DFT results

At the DD-r2SCANH with spin-orbit coupling level, KTaO3 (Pm-3m) (on the r2SCAN structure) shows a theoretical E_g of 4.1 eV. When it is measured, the band gap is 3.5 eV (perovskite, approximate).
At the optB86b-vdW level, orthorhombic Ba2GdInTe5 (Cmc21, no. 36) shows a net magnetic moment μ of 0.8 μB/atom.
At the r2SCAN+rVV10 level, FeGe2 (I4/mcm) (remark: in its own antiferromagnetic order) shows a net magnetic moment μ of 0.0 μB/atom.
According to r2SCAN+D4, stephanite (Ag5SbS4) has a mean atomic volume of 21 Å³/atom. Measurements on it find a volume of 20.80 Å³/atom (diffraction).
At the OFR2 level, Heusler Ni2MnSn (Fm-3m) shows a site-resolved spin magnetic moment of Ni of 0.27 μ_B and a site-resolved spin magnetic moment of Mn of 3.59 μ_B.
At the r2SCAN+D3 level, orthorhombic SmScO3 (Pnma, no. 62) shows a B_0 of 181 GPa.
According to HSEsol, orthorhombic Gd4GaSbS9 (Aea2, no. 41) has a theoretical E_g of 3.0 eV. When it is measured, the band gap is 2.41 eV (orthorhombic).
According to DFT (r2SCAN), YNiSi3 (Cmmm) has an E_form of -0.7 eV/atom.
According to B3LYP, BeAlSiO4(OH) (P21/c) has a mean atomic volume of 9 Å³/atom. In the lab, it shows a volume of 8.67 Å³/atom (diffraction).
At the revTPSS level, tetragonal Tl6SeI4 (P4/mnc, no. 128) shows a mean atomic volume of 38 Å³/atom. Experimentally, Tl6SeI4 (P4/mnc) has a volume of 37.04 Å³/atom (diffraction).
At the RPBE level, tetragonal LaAuSb2 (P4/nmm, no. 129) shows a mean atomic volume of 27 Å³/atom. When it is measured, the volume is 25.66 Å³/atom (diffraction).
According to DFT-LDA, Ca2CuO3 (Immm) has a v_L of 7.26 km s⁻¹, a transverse sound velocity of 4.09 km s⁻¹ and a Debye characteristic temperature of 586 K. As measured, it has a Debye temperature of 521 K (single crystal, calorimetric, heat capacity).
At the HSE06+D3 level, CoB (Pnma) shows a site-resolved spin magnetic moment of Co of 0.00 μ_B.
According to RPBE, orthorhombic Cd4P2I3 (Pbca, no. 61) has a mean atomic volume of 32 Å³/atom. When it is measured, the volume is 28.83 Å³/atom (diffraction).
At the vdW-DF3-opt2 level, C15 TaV2 shows a site-resolved spin magnetic moment of Ta of 0.00 μ_B and a site-resolved spin magnetic moment of V of 0.00 μ_B.
At the HSE06+D3 level, tetragonal Bi2O2Se (I4/mmm, no. 139) shows a static dielectric constant of 129. Experiment gives it a static permittivity of 150 (along c).